Computed values

| formula | symmetry | case | functional | remark | result | measured |
|---|---|---|---|---|---|---|
| K3NaC4N4 | Fmm2 | - | r²SCAN | doubtful | electron effective mass 1.23 m₀ | - |
| Ru₅Ge | P3̄m1 | - | r²SCAN | - | V/N 13.9 Å3/atom | - |
| La₃FeSn | P4mm | - | r²SCAN | - | V/N 28.9 Å3/atom | - |
| IrPdAl4 | C2/m | - | MS0 | - | density of states within about 0.2 eV of the Fermi energy 0.226 states/eV per atom | - |
| Au₃AsTe₄ | I4̄2m | +2.25% biaxial strain parallel to (001), zero out-of-plane strain | r²SCAN | - | calculated E_gap 0.00 eV | - |
| cinnabar (mercury(II) sulfide) | - | (101̄0) biaxial strain, ε = -4.5% | DD-r2SCANH | - | calculated minimum direct band gap 2.148 eV | unstrained HgS (P3121): band gap = 2.0 eV (red form) |
| KAuC2 | P42/mmc | - | WC | - | calculated minimum direct band gap 1.990 eV | - |
| MgNb₂Rh₃ | P4/mmm | - | GGA-PBEsol | - | product of resistivity and electron mean free path in the ab plane 6.801 10⁻¹⁶ Ω m²; ρ_0λ along c 10.88 10⁻¹⁶ Ω m²; Poisson's ratio (Voigt–Reuss–Hill average) 0.328; isotropic aggregate V_P 5.359 km/s; polycrystalline transverse sound velocity 2.714 km/s; Debye temperature Θ_D from the average sound velocity 365.8 K | - |
| ThOHF | R3̄m | - | rVV10 | - | K_0 65 GPa | - |
| FeAl | Imma | +3% biaxial strain in the (001) plane, other dimensions held | r2SCAN+rVV10 | - | density of states within about 0.2 eV of the Fermi energy 0.568 states/eV per atom; Fermi velocity averaged over the Fermi surface 3.874 10⁵ m/s; spin polarization around the Fermi energy -57.33 %; largest local spin magnetic moment μ_spin 2.528 μ_B; ΔE vs. the undeformed cell 22.58 meV/atom; average in-plane normal stress (+ tensile, − compressive) 8.816 GPa | unstrained FeAl (Pm-3m): ordered moment = 0 μB (for Fe) |
| trirutile-type magnesium ditantalate | - | - | GGA-PBEsol | - | lowest optical phonon frequency at Γ (imaginary shown as negative) 31.54 cm-1; mean electronic dielectric constant ε_∞ 5.137; polarization-averaged long-wavelength refractive index 2.266; n_e − n_o 0.100 | refractive index = 2.18 (along c, direct focusing in a polarizing microscope) |
| Ti₄Mg₃ | P6/mmm | using the Ti₄Al₃ cell parameters | HSE | - | density of states within about 0.2 eV of the Fermi energy 0.863 states/eV per atom | - |
| NbRhPtZn | I4̄m2 | - | DFT-LDA | - | formation energy from the elements -0.56 eV/atom | - |
| CdHg₂Zn₃S₆ | Pmm2 | using the CdHg₂Zn₃Se₆ cell parameters | r²SCAN | - | mean NN distance 2.529 Å; average nearest-neighbor distance at the 4-coordinate S site 2.564 Å | - |
| BaAlGaTe₄ | P4̄2m | - | GGA-PBEsol | - | K_0 25 GPa | - |
| RuCo₄Al₅ | P4/mmm | - | r²SCAN | - | phonon-limited basal-plane resistivity at 300 K 7.256 uOhm cm; phonon-limited resistivity along the c axis at 300 K 6.674 uOhm cm; total EPC strength λ 0.112; electron mean free path λ (300 K) 40.91 nm | - |